Formula	Space group	System	Functional	Remark	Result	measured
TlCdSbBr6	P312	(11-20) surface, 7.1 Å film	HSE06	-	theoretical min. direct gap 4.101 eV	-
Sr₅N₂S₂(100) slab	C2/m	11.3-Å-thick slab	HSE06	-	theoretical min. direct gap 1.776 eV	-
In₄P₃As(112̄0) slab	P3m1	4.2-Å-thick slab	PBEsol+D3(BJ)	-	theoretical min. direct gap 2.001 eV	-
MgI₂	R3̄m	2D form, 1-layer slab	rVV10	-	theoretical min. direct gap 3.813 eV	-
Y2VAsO8	I-4m2	(100) surface, 10.6 Å film	HSE06	-	theoretical min. direct gap 4.968 eV	-
Bi₂In₂Sb₂Te₉	Cm	2D form, 1-layer slab	HSE06+D3(BJ)	-	theoretical min. direct gap 0.670 eV	-
KHSe3	P-1	(001) surface, 18.9 Å film	HSEsol	-	theoretical min. direct gap 1.822 eV	-
InGa₃PAs₃(112̄0) slab	R3m	8.1-Å-thick slab	HSE06	-	theoretical min. direct gap 1.940 eV	-
CsScS₂	P6₃/mmc	-	HISS	-	theoretical min. direct gap 4.073 eV	-
Mg₂Nb₂O₇(110) slab	C2/m	10.4-Å-thick slab	HSEsol	-	theoretical min. direct gap 4.856 eV	-
MgHgS₂(100) slab	Pna2₁	14.2-Å-thick slab	vdW-DF2	-	theoretical min. direct gap 1.768 eV	-
BiSeBr	P6₃mc	2D form, 1-layer slab	HSE06+D3	-	theoretical min. direct gap 2.620 eV	BiSeBr (Pnma): smallest direct gap 1.54 eV (film, room-temperature photoluminescence peak)
TlTaF6	R-3m	(11-20) surface, 11.6 Å film	HSE06	-	theoretical min. direct gap 6.204 eV	-
Mg2SiO4	Fddd	(010) surface, 9.3 Å film	HSE06	-	theoretical min. direct gap 5.507 eV	bulk Mg2SiO4 (forsterite, Pnma): band gap 7.8 eV
UB₂O₆	C2/c	2D form, 2-layer stack	HSE06+D3(BJ)	-	theoretical min. direct gap 4.867 eV; harmonic mean of the directional hole effective masses 5.761 mₑ	-
SrV₂O₆(110) slab	C2/m	13.4-Å-thick slab	HSE06	doubtful: the cells may differ in a second way, such as a distortion that only some of them made, so their differences needn't come from the stated change	theoretical min. direct gap 3.881 eV	-
Ge₂Sb₄STe₇	Pm	2D form, 1-layer slab	HSE12s+SOC	-	theoretical min. direct gap 0.663 eV	-
CdAs₂(001) slab	P4₁2₁2	20.6-Å-thick slab	TASK	-	theoretical min. direct gap 1.804 eV	-
ScSH	P6̄m2	-	HSE03	-	theoretical min. direct gap 1.533 eV	-
W2S3Te	P2/m	sheet, 1 layer	TASK	-	theoretical min. direct gap 1.932 eV	-
Sr2LuNbO6	P21/c	-	HSE06	-	theoretical min. direct gap 4.959 eV	-
PdSnS4	P2/m	-	HSE12s	-	theoretical min. direct gap 1.589 eV	-
LaAuAsH(112̄0) slab	P3m1	10.8-Å-thick slab	sX-LDA	-	theoretical min. direct gap 0.803 eV	-
Pd2GeO6	C2/m	sheet, 1 layer	r2SCAN+D3(BJ)	-	theoretical min. direct gap 2.126 eV	-
FrZnI3	Cmc21	(010) surface, 14.7 Å film	HSEsol	-	theoretical min. direct gap 3.975 eV	-
YScInN₃(010) slab	Pmmn	7.1-Å-thick slab	HISS	-	theoretical min. direct gap 3.078 eV	-
IrP₂(010) slab	P2₁/c	5.8-Å-thick slab	HSE06	-	theoretical min. direct gap 1.222 eV	-
BeAg₂SnTe₄(100) slab	I4̄2m	6.1-Å-thick slab	PBEsol	-	theoretical min. direct gap 0.398 eV	-
Rb₂CdCl₂Br₂(100) slab	I4/mmm	10.4-Å-thick slab	r2SCAN+D4	-	theoretical min. direct gap 3.617 eV	-
CsTiSeS2	P-1	(100) surface, 16.1 Å film	AM05	-	theoretical min. direct gap 0.920 eV	-
Mg₂PbS₃	-	(112̄0) thin film, film thickness ~8 Å, plane indexed on the ordered lattice, Hg replacing the outermost Pb atoms	HSE06	-	theoretical min. direct gap 1.618 eV	-
RbMgSbBr₆	P312	-	r2SCAN+D3(BJ)	-	theoretical min. direct gap 3.297 eV	-